DFT results

compound  space group  system  theory  remark  result  experiment
SrCaSbI  P4/mmm  -  GGA-PBEsol  -  lowest zone-center optical phonon frequency (negative if imaginary) 41.89 1/cm  -
LaSi2TaO8  I-4m2  -  HSE  -  calculated maximum bandgap in the neighbourhood of the Fermi energy 4.625 eV; calculated energy separation between the highest filled and lowest empty states 4.625 eV  -
corundum-type In2O3  R-3c  (0001) surface, 9.8 Å film  HSE06@PBE  -  calculated Eg 2.8 eV  bulk In2O3 (corundum (α), R-3c): optical gap = 3.7 eV
ordered Ge0.125Sn0.875  P-43m  -  r²SCAN  -  volume 34 Å³/atom  -
ordered Ga0.5Al0.5Sb(11-20) surface  P3m1  film 8.7 angstroms in thickness  r²SCAN  doubtful: it includes the strain energy of another functional's geometry  E_surf 0.5 J/m²  -
B4N2AsP  P1  C substituting for N (site 1 of 2), 25% C  LDA  -  DOS within ~0.4 eV of EF 0.070 states/eV per atom  -
hafnium cobalt nickel silicide HfCoNiSi2  C2/m  Co_Hf^{0}, 30-atom supercell, referenced to the pure elements  GGA-PBEsol  -  E_f 3.6 eV  -
barium hafnium tantalum oxide Ba2HfTaO6  P4/mmm  Cl_O (next to 1 Hf and 1 Ta), site fraction 1/18  SevenNet-0 (machine-learned potential)  -  substitution energy 4.5 eV  -
platinum bismuth antimonide Pt2Bi3Sb  R-3  (0001) facet, film 4.0 angstroms in thickness  r²SCAN  -  E_surf 0.4 J/m²  -
sodium copper oxide NaCuO2  C2/m  (010) facet, film 5.5 angstroms in thickness  r²SCAN  -  E_surf 2.6 J/m²  -
GeS6Si2  C2  -  r²SCAN  doubtful: it includes the strain energy of another functional's geometry  enthalpy of formation -0.5 eV atom⁻¹  -
zinc-blende GaP  F-43m  (110) surface, 11.7 Å film  PBEsol+SOC  -  IP 5.4 eV  ionisation energy = 5.95 eV ((110) face)
W3Mo  Cmmm  -  r²SCAN  doubtful  DOS within ~0.4 eV of EF 0.463 states/eV per atom  -
ordered PdGe0.5Si0.5(100) surface  Pmn2_1  film 7.0 angstroms in thickness  GGA-PBE  -  vacuum work function 4.4 eV  -
titanium niobium germanide TiNbGe2  Cmmm  (010) facet, film 4.7 angstroms in thickness  GGA-PBE  -  DOS within ~0.2 eV of EF 0.697 states/eV per atom  -
Hf4ZrC5  C2/m  (110) surface, 12.3 Å film  r²SCAN  -  vacuum work function 3.7 eV  -
zinc-blende ScN  F-43m  -  GGA-PBEsol  -  cell length a 4.840 Å; crystallographic density Dx 3.455 g/cm3; avg. NN distance rNN 2.096 Å; mean bond length at the Sc site for 4-fold coordination 2.096 Å  ScN (B1, Fm-3m): density = 4.21 g/cm³
CoNiGe2  Pmc21  (010) surface, 11.9 Å film  LDA  -  vacuum work function 4.4 eV  -
AlInPSb  R3m  As_P, site fraction 1/7  SevenNet-l3i5 (machine-learned potential)  -  substitution energy 0.0 eV  -
beta-AgMgSb(100) surface  P4/nmm  film 11.1 angstroms in thickness  GGA-PBE  -  vacuum work function 4.0 eV  -
lithium thallium telluride Li3TlTe3  Pm-3m  -  GGA-PBE  -  enthalpy of formation -0.5 eV atom⁻¹  -
CHf2N2Nb  P3m1  -  r²SCAN  -  cell length a 3.204 Å; unit-cell edge length c 7.783 Å  -
Ba2O6SbV  P4/mmm  Cu_i^{0}, 30-atom supercell, referenced to the pure elements  vdW-DF-cx  doubtful: it includes the strain energy of another functional's geometry  E_f 4.2 eV  -
MgSiO3  C2/m  -  SevenNet-l3i5 (machine-learned potential)  -  bulk modulus B 150 GPa  MgSiO3 (Ca-poor pyroxene): bulk modulus = 108 GPa (adiabatic)